DFT results

formula; space group; case; experiment; theory; remark; result
orthorhombic ordered Zr0.75Ti0.25O2; Amm2; -; -; PBE; doubtful; CBM effective mass 2.45 m₀
Zn3V2O8; Cmce; -; -; r2SCAN; -; net magnetization 0.00 Bohr magnetons per atom
trigonal EuMg2Sb2; P-3m1; -; -; PBE; doubtful; "density of electronic states g(E) within roughly 0.2 eV on either side of the Fermi level 0.360 states/eV per atom; spin polarisation near the Fermi level 90.37 %"
TiS3; P21/m; +0.75% biaxial strain in the (001) plane; unstrained TiS3 (P21/m): volume 18.12 Å³/atom (293 K, diffraction); PET-MAD-S 1.6+D3(BJ) (machine-learned potential); -; volume per atom 18.6 Å³/atom
cubic LaGeAlTiO6; F-43m; -; -; r2SCAN; doubtful; harmonic average of the effective mass of holes over crystal directions 1.221 m₀
trigonal Ge2Al2Te5; P-3m1; (0001) biaxial strain, ε = +2.4%; -; rev-vdW-DF2; -; "strain energy per atom 8.754 meV per atom; mean biaxial stress (tension positive) 2.085 GPa"
hexagonal TiOsP; P-62m; (10-10) biaxial strain, ε = -1%; unstrained TiOsP (C22 (Fe2P type), P-62m): band gap 0 eV (a metal, no gap); PBE; -; calculated electronic band gap 0.00 eV
hexagonal LuGaO3; P63/mmc; under uniaxial strain of -2.4% in the [1-100] direction; -; PBE0@PBE; -; calculated lowest direct bandgap 5.573 eV
orthorhombic YAl2InN4; Cmmm; -; -; PET-MAD-S 1.6 (machine-learned potential); -; min. optical phonon freq. at Γ (imag. as negative) -250.2 1/cm
rock salt gallium mononitride; Fm-3m; -; GaN (F-43m): highest zone-centre phonon 552 cm⁻¹; LDA; without LO-TO splitting; top zone-centre optical mode 261 1/cm
hexagonal Zn4Ga2O7; P63/mmc; -; -; PBE0@PBE; -; calculated electronic band gap 3.58 eV
tetragonal SnSi2C3; I-4m2; -; -; PBE0@PBE; -; calculated lowest direct bandgap 3.289 eV
ZrTiTa2Ir4Si4; Pm; -1% biaxial strain in the (001) plane; -; PET-OMAD-S (machine-learned potential); -; volume per atom 14.6 Å³/atom
D022 TaPd3; I4/mmm; -; volume 15.01 Å³/atom (diffraction); PBE; -; volume per atom 15.6 Å³/atom
orthorhombic LuVGe4; F222; -; -; rSCAN; doubtful: it includes the strain energy of another functional's geometry; ΔH_f -0.18 eV atom⁻¹
Ba3ZrTi2O9; P4mm; -0.5% uniaxial strain along [001]; -; PBEsol; -; "strain energy per atom 0.156 meV per atom; axial stress under uniaxial loading (tensile positive) -0.698 GPa"
monoclinic ordered Sc0.25Al0.25In0.5N; P2/m; (001) biaxial strain, ε = -2%; -; PBEsol; -; "strain energy per atom 13.27 meV per atom; mean biaxial stress (tension positive) -9.575 GPa"
cuprite red copper oxide; -; +2.4% equibiaxial strain in (110), other strain components zero; unstrained Cu2O (Pn-3m): band gap 2.2 eV (direct); PBEsol; -; calculated lowest direct bandgap 0.415 eV
orthorhombic Ag5CuSn2; Pmm2; under uniaxial strain of +1.2% in the [100] direction; -; PET-MAD-S 1.6 (machine-learned potential); -; volume per atom 18.1 Å³/atom
rhombohedral ordered Ba0.5Sr0.5HfO3; R3m; -; -; r2SCAN0; -; calculated electronic band gap 6.38 eV
corundum-type V2O3; R-3c; -2% uniaxial strain along [1-100]; -; PBE; -; net magnetization 0.00 Bohr magnetons per atom
tetragonal ordered Hf0.5Zr0.5GeO4; I-4m2; -; -; PBE; -; ΔH_f -2.52 eV atom⁻¹
cubic SnTiO4; F-43m; -; -; PBEsol; -; "min. optical phonon freq. at Γ (imag. as negative) -53.81 1/cm; orientationally averaged electronic relative permittivity ε_r,∞ 2.587; long-wavelength index of refraction (isotropic average) 1.608; Δn (n_e − n_o) 0.000"
Cd2TiSnO6; R3; -; -; HSE06; -; calculated electronic band gap 3.77 eV